We ran DFT-PBE on Zn$_2$LaCP in P4mm, no. 99 and found that its calculated band gap is 0.00 eV.
When a PdPt$_2$Ni(110) slab in Pmmm, no. 47 (film 8.9 angstroms in thickness) is calculated with DFT-PBEsol, the calculated band gap is 0.00 eV.
We ran DFT-PBE on the (100) surface of CoAgAl in I4mm (5.8 Å film) and found that its calculated band gap is 0.00 eV.
When a GeSiN$_2$O(010) slab in Cm, no. 8 (film 9.0 angstroms in thickness) is calculated with r2SCAN+rVV10, the calculated band gap is 2.45 eV.
When a sheet of 1T-tin diselenide in P$\bar{3}$m1, no. 164 (thickness of 3 layers) is calculated with HSE06@PBE, the calculated band gap is 1.21 eV. In experiments on bulk SnSe2 (P-3m1), the band gap is 1.02 eV.
We ran optB88-vdW on a boron subphosphide(10$\bar{1}$1) slab in R$\bar{3}$m, no. 166 (film 9.5 angstroms in thickness) and found that its calculated band gap is 0.00 eV. In the lab, bulk B6P (boron carbide type, R-3m) shows a band gap of 3.3 eV (300 K, indirect, E perpendicular to c, optical absorption).
When hexagonal lanthanum bromide is calculated with DFT-PBE, the calculated band gap is 3.02 eV. Measurements on it find a band gap of 5.3 eV.
We ran GW (G0W0@PBE) on HgAs2O6 in P-31m and found that its calculated band gap is 1.89 eV.
We ran LAK on K$_2$PtS$_2$ in Immm, no. 71 and found that its calculated band gap is 1.74 eV.
We ran HSEsol on a CdHgSSe(11$\bar{2}$0) slab in R3m, no. 160 (film 6.3 angstroms in thickness) and found that its calculated band gap is 2.06 eV.
When calcium titanate in Imma, no. 74 is calculated with GW (G0W0@PBE), the calculated band gap is 3.68 eV. In experiments on CaTiO3 (orthorhombic perovskite, Pnma), the band gap is 3.5 eV.
We ran HSEsol on a (11-20) film of antimony (t ≈ 11 Å, outermost Sb atoms replaced with Ge) and found that its calculated band gap is 0.00 eV.
When a 2H delafossite copper indium oxide(11$\bar{2}$0) slab (film 5.0 angstroms in thickness) is calculated with r2SCAN+D3(BJ), the calculated band gap is 0.47 eV.
We ran DFT-PBE on a MnP-type molybdenum monoarsenide(100) slab in Pnma, no. 62 (film 6.1 angstroms in thickness) and found that its calculated band gap is 0.00 eV.
When an ordered In$_{0.5}$Al$_{0.5}$N(11$\bar{2}$0) slab in P3m1, no. 156 (film 5.0 angstroms in thickness) is calculated with HSE06@PBE, the calculated band gap is 1.81 eV. In experiments on In0.5Al0.5N (alloy, wurtzite, P63mc), the optical gap is 2.56 eV (film, sputtered on sapphire, degenerate n-type 10^20-10^21 cm-3, Burstein-Moss shifted).
We ran PBE0@PBE on a 4H-silicon carbide(10$\bar{1}$0) slab (hydrogen-terminated film, 10.7 Å thick) and found that its calculated band gap is 4.23 eV. In the lab, bulk SiC (4H, P63mc) shows a band gap of 3.23 eV (300 K).
We ran PBE0 on cubic gallium antimonide and found that its calculated band gap is 1.26 eV. Experiment gives GaSb (F-43m) a band gap of 0.67 eV (direct).
We ran DFT-PBE on an orthorhombic SrCuO$_2$(001) slab (film 8.0 angstroms in thickness) and found that its calculated band gap is 0.56 eV. In the lab, bulk SrCuO2 (Cmcm) shows a band gap of 1.42 eV (single crystal, 300 K, polarized absorption).
We ran DFT-HSE06 on a sheet of BAs in Fmm2 (3 layers) and found that its calculated band gap is 0.72 eV. In experiments on bulk BAs (cubic (zinc blende), F-43m), the band gap is 1.82 eV (single crystal, 300 K, UV-visible absorption).
When an In$_2$AlAs$_3$(11$\bar{2}$0) slab in P3m1, no. 156 (film 4.3 angstroms in thickness) is calculated with PBE+D3(BJ), the calculated band gap is 1.73 eV.
When a (10-10) film of Al5GaN6 (about 9 Å thick ({11-20} on the underlying hexagonal axes), with In for the outermost Al) is calculated with DFT-r2SCAN, the calculated band gap is 1.46 eV.
When the (110) surface of zinc-blende CdS in F-43m (12.4 Å film) is calculated with DFT (LDA), the calculated band gap is 1.33 eV. When bulk CdS (sphalerite, F-43m) is measured, the band gap is 2.42 eV (298 K).
We ran PW91 on the (010) surface of AlBN2 in Pmc21 (15.0 Å film) and found that its calculated band gap is 2.05 eV.
We ran WC on the (110) surface of YVO4 in I41/amd (10.1 Å film) and found that its calculated band gap is 2.71 eV. In experiments on bulk YVO4 (I41/amd), the band gap is 3.5 eV.